Ag1 Ti1 (P-6m2, hexagonal), at 7.5 GPa | PET-OMat-S (machine-learned potential) | V/N 16.2 Å³/atom [experimental value: Ag1 Ti1 (P4/mmm) at ambient pressure: volume = 17.17 Å³/atom (diffraction)]
TiO2(B) (C2/m), at 2 GPa | PET-OMat-S (machine-learned potential) | V/N 12.1 Å³/atom [experimental value: TiO2 (P42/mnm) at ambient pressure: volume = 10.41 Å³/atom (diffraction)]
VMn4Al8 (I4/mmm) | DFT-PBE | V/N 14.3 Å³/atom
Pb2 V1 (P6<sub>2</sub>22, hexagonal) | DFT-PBEsol | V/N 22.0 Å³/atom